DFT-LDA run on monoclinic HfZr2Se6 [C2/m], sheet, 2 monolayers (remark: doubtful: the gap is so narrow that the bands may be crossed or inverted) finished: computed band gap = 0.13 eV
RPBE run on monoclinic Ta2TiVSi8 [Cm] finished: computed band gap = 0.00 eV
HSE06 hybrid DFT run on cubic CsI [Fm-3m] finished: computed band gap = 5.02 eV [observed: CsI (Pm-3m): band gap 6.4 eV (host lattice of activated phosphor)]
PBE+D3(BJ) run on monoclinic AlVSe4 [P2/m], sheet, 1 monolayer finished: computed band gap = 0.00 eV
HSE06@PBE run on rock salt PbS (001), 17.5 Å thick film finished: computed band gap = 1.23 eV [observed: bulk PbS (NaCl type, Fm-3m): band gap 0.42 eV]
GGA-PBE run on fluorite-type PtGa2 finished: computed band gap = 0.00 eV [observed: band gap 0 eV (CaF2 type, a metal, no gap)]
GGA-PBE run on cubic Au3Cd (111) [Pm-3m], 9.7 Å thick film finished: computed band gap = 0.00 eV
r2SCAN meta-GGA run on tetragonal LaSiGeNbO8 [I-4m2] finished: computed band gap = 2.72 eV
DFT-LDA run on SrGaAl2As [P3m1], (11-20) surface, 8.5 Å film (remark: doubtful: the gap is so narrow that the bands may be crossed or inverted) finished: computed band gap = 0.13 eV
AM05 run on rhombohedral perovskite KNbO3 finished: computed band gap = 2.32 eV
r2SCAN meta-GGA run on orthorhombic HfSnSi2O8 [Fmm2] finished: computed band gap = 4.12 eV
PW91 run on Re3Ni, (0001) film, about 9 Å thick, with Pt for the outermost Ni finished: computed band gap = 0.00 eV
GGA-PBE run on cubic Sc3BSn [Pm-3m] finished: computed band gap = 0.00 eV
HSE06@PBE run on monoclinic CdAl2S4 [C2] finished: computed band gap = 3.86 eV [observed: CdAl2S4 (I-4): band gap 3.94 eV (single crystal, 85 K, transmittance and reflectance)]
revPBE+D3(BJ) run on cubic Li2CuGe (110) [F-43m], 8.5 Å thick film finished: computed band gap = 0.00 eV
r2SCAN meta-GGA run on orthorhombic TaPt3 (100) [Pmmn], 4.6 Å thick film finished: computed band gap = 0.00 eV